r2SCAN+U gives a random mixed crystal of BaCr0.5Co0.5P2O7 in P-1 a volume of 13.2 Å³ per atom.
DFT (r2SCAN) predicts that a random mixed crystal of ScNiPdSn in Fm-3m has a volume of 16.3 Å³ per atom.
r2SCAN+rVV10 gives a random alloy of Cu2CdGeTe1.5Se2.5 in I-42m a volume of 24.7 Å³ per atom.
DFT (r2SCAN) predicts that La2Fe2S5 in Cmc21 has a volume of 20.7 Å³ per atom. Experiment gives La2Fe2S5 (Cmc21) a volume of 20.85 Å³/atom (diffraction).
r2SCAN+rVV10 predicts that Sb2Se3 in C2/m has a volume of 27.8 Å³ per atom. When Sb2Se3 (Pnma) is measured, the volume is 26.92 Å³/atom (diffraction).
DFT (r2SCAN) gives Sr2BiV3O11 in P-1 a volume of 14.4 Å³ per atom.
r2SCAN+rVV10 gives a random alloy of HfS1.481Te0.519 in P-3m1 a volume of 25.3 Å³ per atom.
r2SCAN+rVV10 predicts that CdZnSe2 in Cm has a volume of 25.2 Å³ per atom.
DFT (r2SCAN) predicts that CaO2 in Pna21 has a volume of 12.4 Å³ per atom.
r2SCAN+U gives a random alloy of CaV0.25Sn0.75O3 in Pnma a volume of 12.0 Å³ per atom.
r2SCAN+U gives a random mixed crystal of LaV0.25Fe0.75O3 in Pnma a volume of 12.2 Å³ per atom.
r2SCAN+U gives delta-Mn2GeO4 a volume of 10.3 Å³ per atom.
r2SCAN+rVV10 gives Sr3Ga2 in I4/mmm a volume of 33.7 Å³ per atom.
r2SCAN+rVV10 gives a random mixed crystal of Bi1.25Sb0.75S3 in Pnma a volume of 25.0 Å³ per atom.
DFT (r2SCAN) predicts that a random alloy of Ba0.25Ca0.75Zn2Si2 in I4/mmm has a volume of 18.6 Å³ per atom.
DFT (r2SCAN) gives a random mixed crystal of Cu2Ti0.25La0.75In in Fm-3m a volume of 19.0 Å³ per atom.